With rev-vdW-DF2, we obtain for V4 W1 (space group #166) (at 12 gigapascals) a cell volume per atom of 13.1 Å³ per atom.
Calculations on Ge1 S1 Se1 Sn1 (space group #160) (at 1 gigapascals) with PBEsol yield a cell volume per atom of 22.3 Å³ per atom.
Calculations on Be1 K1 N1 (space group #64) with PET-OMat-S (machine-learned potential) (remark: doubtful: it relaxed to a cell whose proportions differ from the given one's by over 8%) yield a cell volume per atom of 15.3 Å³ per atom.
With rVV10, we obtain for SeOF2 (space group P21/m) (at 1 GPa) a cell volume per atom of 14.8 Å³ per atom. In experiments on SeOF2 (Pca21) at ambient pressure, the volume is 16.44 Å³/atom (diffraction).
With PET-OMAD-S (machine-learned potential), we obtain for Sb4AlNAs4 (space group I-4) (-1% uniaxial strain along [110]) (remark: doubtful: the cells may differ in a second way, such as a distortion that only some of them made, so their differences needn't come from the stated change) a cell volume per atom of 23.8 Å³ per atom.
With SevenNet-l3i5 (machine-learned potential), we obtain for fluorite CaF2 a cell volume per atom of 14.0 Å³ per atom. Experiment gives it a volume of 13.50 Å³/atom (100 K, diffraction).
Calculations on Ba1 O6 Pd2 Ra1 (space group #156) with r2SCAN yield a cell volume per atom of 15.5 Å³ per atom.
Calculations on LaC (space group I-43m) with SOGGA yield a cell volume per atom of 28.2 Å³ per atom.
Calculations on In4 Sr1 Y1 (space group #119) with OFR2 yield a cell volume per atom of 28.7 Å³ per atom.
Calculations on AlB2-type MnB2 (-0.75% uniaxial strain parallel to [1-100]) with HSE06 yield a cell volume per atom of 8.2 Å³ per atom. Experimentally, unstrained MnB2 (P6/mmm) has a volume of 7.92 Å³/atom (diffraction).
Calculations on Ir1 Rh3 (space group #221) (-3% uniaxial strain parallel to [001]) with HSE06 yield a cell volume per atom of 13.4 Å³ per atom.
With PET-OMat-S (machine-learned potential), we obtain for Ga1 In1 S1 Te2 (space group #9) a cell volume per atom of 33.0 Å³ per atom.
With PET-OMAD-S (machine-learned potential), we obtain for AlPO4 (space group Cmcm) a cell volume per atom of 9.7 Å³ per atom. In experiments on AlPO4 (P3121), the volume is 12.86 Å³/atom (diffraction).
Calculations on Au1 Ba2 Cu1 (space group #160) with rev-vdW-DF2 yield a cell volume per atom of 37.7 Å³ per atom.
With OFR2, we obtain for Fe2 Hf3 Ni1 (space group #123) (+3% uniaxial strain parallel to [100]) a cell volume per atom of 15.3 Å³ per atom.
With r2SCAN, we obtain for Au1 Ca2 Cu1 O4 (space group #123) a cell volume per atom of 13.9 Å³ per atom.
With r2SCAN, we obtain for Ca2SnGeSe4 (space group P2/m) (-1.5% biaxial strain in the (001) plane) a cell volume per atom of 25.5 Å³ per atom.
With optB88-vdW, we obtain for NiAs-type SnCu a cell volume per atom of 19.6 Å³ per atom. In the lab, SnCu (P63/mmc) shows a volume of 19.33 Å³/atom (diffraction).
With r2SCAN, we obtain for Hf1 N2 O1 Ti1 (space group #107) ((110)-plane biaxial strain: +1.6%) a cell volume per atom of 16.1 Å³ per atom.
With PET-MAD-S 1.6 (machine-learned potential), we obtain for CaB2SiO6 (space group R-3) a cell volume per atom of 9.4 Å³ per atom.
Calculations on F2 K1 (space group #139) with HSE06 yield a cell volume per atom of 17.2 Å³ per atom.
Calculations on O3-NaScO2 (space group R-3m) with PBEsol yield a cell volume per atom of 11.6 Å³ per atom. In the lab, it shows a volume of 11.77 Å³/atom (diffraction).
With PET-OMAD-S+D3(BJ) (machine-learned potential), we obtain for As4S3O (space group P1) (+3% biaxial strain in the (001) plane) a cell volume per atom of 20.0 Å³ per atom.
Calculations on 4H-SiC ((11-20)-plane biaxial strain: -1.5%) with GFN1-xTB (tight binding) yield a cell volume per atom of 11.1 Å³ per atom. Experiment gives unstrained SiC (R3m) a volume of 10.33 Å³/atom (diffraction).
With HISS, we obtain for Pt2 Y3 Zn1 (space group #123) a cell volume per atom of 21.6 Å³ per atom.
Calculations on Se1 Sn1 (space group #87) with optPBE-vdW yield a cell volume per atom of 34.9 Å³ per atom. Experiment gives Se1 Sn1 (Fm-3m) a volume of 27.27 Å³/atom (diffraction).
Calculations on Bi2 Pd1 (space group #64) with PET-MAD-S 1.6 (machine-learned potential) yield a cell volume per atom of 25.9 Å³ per atom. Experiment gives Bi2 Pd1 (I4/mmm) a volume of 24.46 Å³/atom (diffraction).
Calculations on Cu1 Hf2 (space group #123) with MACE-MPA-0 (machine-learned potential) yield a cell volume per atom of 18.7 Å³ per atom. When Cu1 Hf2 (I4/mmm) is measured, the volume is 18.64 Å³/atom (diffraction).
With MACE-MPA-0 (machine-learned potential), we obtain for Al1 In2 N4 Sc1 (space group #82) a cell volume per atom of 14.2 Å³ per atom.
With r2SCAN, we obtain for rock salt BaS a cell volume per atom of 33.1 Å³ per atom. Measurements on it find a volume of 32.58 Å³/atom (diffraction).
With r²SCAN+rVV10, we obtain for Ca2 O3 Sr1 (space group #164) (at 6 gigapascals) a cell volume per atom of 14.0 Å³ per atom.
With PET-MAD-S 1.6 (machine-learned potential), we obtain for RhPtZnIn (space group Pmmm) a cell volume per atom of 15.4 Å³ per atom.